Computed values

Within DFT-r2SCAN, the (001) facet of Ba5F2Hf2Lu2O11 (I4/mmm) is found to have an ionization potential of 3.36 eV.
Within DFT-r2SCAN, the (010) facet of B2EuO4 (Pccn) is found to have an ionization potential of 1.64 eV.
The (110) facet of orthorhombic N5Ta3 was studied in r²SCAN+rVV10, where its ionization potential equals 5.73 eV. As measured, N5Ta3 (orthorhombic, Cmcm) has an ionisation energy of 6.2 eV (nanostructure, UPS).
Within DFT-r2SCAN, the (10-10) facet of O9Si3Te (P63/m) is found to have an ionization potential of 7.22 eV.
Within r²SCAN+U+rVV10, the (11-20) facet of CuGa3O5 (P-6m2) is found to have an ionization potential of 5.41 eV.
The (001) facet of Cu2MgO4 (I41/amd) was studied in r²SCAN+U, where its ionization potential equals 6.07 eV.
Within DFT-r2SCAN, the (121) surface of Li3FeN2 (Ibam) is found to have an ionization potential of 2.77 eV.
Within r²SCAN+rVV10, the (10-1) surface of In2GeTe6 (C2/c) is found to have an ionization potential of 5.43 eV.
The (001) facet of CaO4SiSr (P21/c) was studied in DFT-r2SCAN, where its ionization potential equals 4.98 eV.
The (11-20) surface of CuPt-ordered GaAlAs2 (R3m) was studied in DFT-r2SCAN, where its ionization potential equals 5.38 eV.
The (010) surface of ScH2Br (Pca21) was studied in DFT-r2SCAN, where its ionization potential equals 5.81 eV.
The (010) surface of Li10Mg3Zn7N10 (Pmn21) was studied in DFT-r2SCAN, where its ionization potential equals 3.85 eV.
The (111) facet of HfO4Sr2 (Pbam) was studied in DFT-r2SCAN, where its ionization potential equals 4.16 eV.
The (0001) surface of CsYAc2Sb2Te2 (R-3m) was studied in r²SCAN+rVV10, where its ionization potential equals 1.41 eV.
The (10-14) facet of CdS2Zn (R32) was studied in r²SCAN+rVV10, where its ionization potential equals 6.19 eV.
Within DFT-r2SCAN, the (21-1) facet of Cu2GdO4 (C2/c) is found to have an ionization potential of 5.04 eV.